With PBE, we obtain for cubic Na3SbSe4 in I-43m (-1.2% biaxial strain in the (001) plane) an energy relative to the unstrained cell of 0.981 meV/atom and a mean in-plane stress, positive in tension of -0.404 GPa. With PBE+D3(BJ), we obtain for Zn$_{3}$MgO$_{4}$ in No. 6 (pressure: 4 GPa) a volume of 11.9 Å³ per atom. With PBE0@PBE, we obtain for BiAsN$_{2}$F$_{2}$ in No. 15 (+4.5% shear, axes [001] and [010]) a theoretical smallest direct gap of 3.890 eV. With GW (G₀W₀@LDA), we obtain for calcium titanate in No. 221 (in the PbTiO$_{3}$ lattice) a theoretical smallest direct gap of 3.803 eV. As measured, unstrained CaTiO3 (orthorhombic perovskite, Pnma) has a smallest direct gap of 3.5 eV (Gamma-Gamma, approximate). With PBE0, we obtain for PbTl$_{4}$Te$_{3}$ in No. 140 a theoretical band gap of 1.07 eV. As measured, it has a band gap of 0.19 eV (tetragonal, single crystal, ellipsometry / UV-vis diffuse reflectance). Calculations on cubic gallium arsenide ((110)-plane biaxial strain: +2%, cell clamped out of plane) with GFN1-xTB (tight binding) yield a lowest optical phonon at the zone centre (negative if imaginary) of 193.7 cm⁻¹. With r2SCAN, we obtain for Sn$_{2}$Sb$_{2}$Se$_{5}$ in No. 8 (-2% strain applied along the [100] axis) a theoretical band gap of 0.00 eV. With GW (G₀W₀@PBEsol), we obtain for Ga$_{3}$InSe$_{3}$S in No. 156 (pressure: 3 GPa) a theoretical band gap of 1.43 eV. Calculations on titanium orthosilicate in No. 3 (-2.4% strain applied along the [010] axis) with SCAN (remark: doubtful) yield a hole mass (harmonic mean over directions) of 2.153 m_e. With PBEsol, we obtain for Al$_{3}$Ga$_{4}$As$_{6}$Sb in No. 119 a lattice constant a of 4.059 Å, a lattice constant c of 40.19 Å, a density of 4.669 g/cm³ and a mean distance to the nearest neighbour of 2.476 Å. With LDA, we obtain for B2 CoFe in Pm-3m a net moment of 2.29 μB per atom. In the lab, CoFe (Pm-3m) shows a saturation moment per atom of 2.35 μB (CuZn type, 0 K, ordered state). Calculations on Ti$_{2}$ScKO$_{6}$ in No. 38 with PBE yield an energy of formation of -2.90 eV per atom. Calculations on wurtzite cadmium sulfide in No. 186 with PBEsol yield a hole mass (harmonic mean over directions) of 0.317 m_e, a shear modulus (Hill average) of 17.32 GPa, a Young's modulus (Hill average) of 47.52 GPa, an elastic constant C11 of 86.04 GPa and an elastic constant C12 of 52.72 GPa. When it is measured, the hole mass is 0.8 m_e (wurtzite), the shear modulus is 15 GPa (hexagonal, 293 K, polycrystal average from single-crystal data), the Young's modulus is 42 GPa, the C11 is 83.1 GPa (single crystal, 298 K) and the C12 is 58.1 GPa (hexagonal, single crystal). Calculations on CuPt-ordered GaInAs$_{2}$ ((0001)-plane biaxial strain: -0.5%) with PBE yield an energy relative to the unstrained cell of 0.516 meV/atom and a mean in-plane stress, positive in tension of -0.574 GPa. Calculations on yttrium monochloride in No. 164 with r2SCAN+D3(BJ) yield a volume of 27.7 Å³ per atom. With WC, we obtain for a two-dimensional structure of zinc chloride an energy of formation of -1.16 eV per atom. Calculations on fcc palladium with PW91 yield a density of states within about 0.2 eV of the Fermi level of 2.182 states/eV per atom and a mean Fermi velocity of 2.837 10⁵ m/s. Calculations on cuprite cuprous oxide with HSE06+D3(BJ) yield a theoretical smallest direct gap of 1.956 eV. As measured, it has a band gap of 2.17 eV (0 K). Calculations on Al$_{3}$Cu$_{2}$Co in No. 42 with PBEsol yield a lattice constant a of 4.686 Å, a lattice constant b of 8.923 Å, a lattice constant c of 7.671 Å, a density of 5.529 g/cm³ and a mean distance to the nearest neighbour of 2.433 Å. Calculations on Cd2SiMoO7 in Cm (-3% uniaxial strain along [010]) with MACE-MPA-0 (machine-learned potential) yield an energy relative to the unstrained cell of 2.138 meV/atom and a uniaxial stress, positive in tension of -1.574 GPa. Calculations on RuIn in No. 221 with PBE yield a volume of 17.1 Å³ per atom. With PBE, we obtain for Ga$_{2}$InYO$_{6}$ in No. 146 a mean electron mass of 0.27 electron masses. With PBE, we obtain for hcp ruthenium in No. 194 (pressure: 2 GPa) a density of states within about 0.2 eV of the Fermi level of 0.791 states/eV per atom and a mean Fermi velocity of 6.608 10⁵ m/s. Calculations on MoW$_{7}$ in No. 115 with r2SCAN yield a volume of 16.2 Å³ per atom. With HSE06+D3(BJ)-ATM, we obtain for 2H delafossite CuAlO$_{2}$ a theoretical smallest direct gap of 4.316 eV. With PBE, we obtain for ScYO3 in R-3c (at 2.5 GPa) a volume of 14.0 Å³ per atom. With WC, we obtain for Al$_{3}$GaO$_{6}$ in No. 155 (remark: doubtful: it includes the strain energy of another functional's geometry) an energy of formation of -2.84 eV per atom. Calculations on HfSiC$_{2}$ in No. 156 with PBE (remark: without LO-TO splitting) yield a top optical phonon of 803 cm⁻¹. With PBE, we obtain for ZnMgSi$_{2}$N$_{4}$ in No. 4 (-4.5% [001] uniaxial strain, lateral dimensions fixed) a mean distance to the nearest neighbour of 1.804 Å, a shortest distance from Si to its first shell of neighbours of 1.723 Å and a longest distance from Si to its first shell of neighbours of 1.756 Å. Calculations on Zr$_{2}$SrBaO$_{6}$ in No. 38 ((100)-plane biaxial strain: -3%) with PBEsol yield a longest distance from O to its first shell of neighbours of 2.136 Å and a strain normal to the (100) plane of 1.563 %. Calculations on BaZrO3 in Pm-3m (on the lattice of BaTiO3) with optB88-vdW yield a theoretical smallest direct gap of 3.502 eV. In experiments on unstrained BaZrO3 (cubic perovskite, Pm-3m), the smallest direct gap is 5.3 eV (Γ-Γ). Calculations on a sheet of InGaSe2 (+4.8% biaxial strain in its plane) with PET-OMat-S (machine-learned potential) yield an energy relative to the unstrained cell of 31.53 meV/atom and a mean in-plane stress, positive in tension of 2.813 N/m.